Simulation summary

MgLa2SiO6 (I4/m) was studied in HSE06, where its electron band mass equals 0.50 m₀.

FePt5 (Cmmm) was studied in PET-OMat-S (machine-learned potential), where its E_f equals -0.16 eV atom⁻¹.

HfPdAgAl (F-43m) was studied in PET-OMAD-S (machine-learned potential), where its E_f equals -0.49 eV atom⁻¹.

Within LDA, ZnPdAu6 (I4/mmm) (remark: doubtful: it includes the strain energy of another functional's geometry) is found to have an E_f of -0.11 eV atom⁻¹.

Within PBEsol, MgIn2P2 (P63/mmc) is found to have an incompressibility of 62 GPa.

Within WC, HfAuAl (P-6m2) is found to have a mean atomic volume of 17.8 A^3/atom.

CaRhSiN (P4/nmm) was studied in MS-PBEl, where its density of states within about 0.2 eV of the Fermi energy equals 0.143 states/eV per atom.

molybdenum mononitride (MoN) (P6_3/mmc) ((10-10) biaxial strain, ε = +1.2%) was studied in PET-OMAD-S (machine-learned potential), where its lowest optical-branch frequency at the BZ center (negative for an imaginary mode) equals 110.7 cm^-1.

BaCo2Si2 (I4/mmm) was studied in r2SCAN, where its lowest optical-branch frequency at the BZ center (negative for an imaginary mode) equals 112.7 cm^-1.

Within PET-MAD-S 1.6 (machine-learned potential), ordered Mg0.2Hg0.4Zn0.4Te (R3m) is found to have an E_f of -0.52 eV atom⁻¹.

YScIn2N4 (P4/mmm) ((001) biaxial strain, ε = +3.6%) was studied in r2SCAN (remark: doubtful), where its lowest optical-branch frequency at the BZ center (negative for an imaginary mode) equals -168.4 cm^-1.

rhombohedral Al4C3 (R-3m) (+2.4% uniaxial strain along [11-20]) was studied in PBEsol, where its mean atomic volume equals 11.6 A^3/atom. Measurements on unstrained Al4C3 (R-3m) find a volume of 11.42 Å³/atom (diffraction).

In5As3S3 (Pmm2) was studied in HSE12, where its electron band mass equals 0.12 m₀.

Within r2SCAN, NiGaAs (F-43m) is found to have a computed band gap Eg of 0.00 eV.

Within BEEF-vdW, iron trialuminide (FeAl3) (P4_2/mnm) (in the unit cell of FeIn3) is found to have a computed smallest direct gap of 0.642 eV.

ordered ZnSe0.25Te0.75 (P-4m2) was studied in LDA, where its computed band gap Eg equals 1.13 eV.

Li3AgCl4 (R3m) (+2% biaxial strain in the (0001) plane, other dimensions held) was studied in r2SCAN, where its strain energy per atom equals 2.808 meV/atom and its average of the two in-plane principal stresses (tension taken as positive) equals 0.991 GPa.

Cu2CdSiSeSTe2 (P1) was studied in r2SCAN, where its E_f equals -0.37 eV atom⁻¹.

Within HSE03+SOC, Sc2SiTe (R-3m) (remark: without LO-TO splitting) is found to have a highest Γ-point phonon frequency of 317 cm^-1.

Within r2SCAN, ω-zirconium (P6/mmm) is found to have a density of states within about 0.2 eV of the Fermi energy of 0.905 states/eV per atom and a mean Fermi speed of 3.467 10⁵ m/s.

Within rVV10, Ni3Ag (Pm-3m) (remark: without LO-TO splitting) is found to have a highest Γ-point phonon frequency of 251 cm^-1.

Cd6Se5S (P31m) was studied in B3LYP, where its computed band gap Eg equals 1.88 eV.

Ca2Ta2O7 (Fd-3m) (at 7.5 GPa) was studied in GAM (remark: without LO-TO splitting), where its highest Γ-point phonon frequency equals 897 cm^-1.

Within HSE12s, SrCu2O3 (Cmmm) is found to have a mean atomic volume of 13.1 A^3/atom.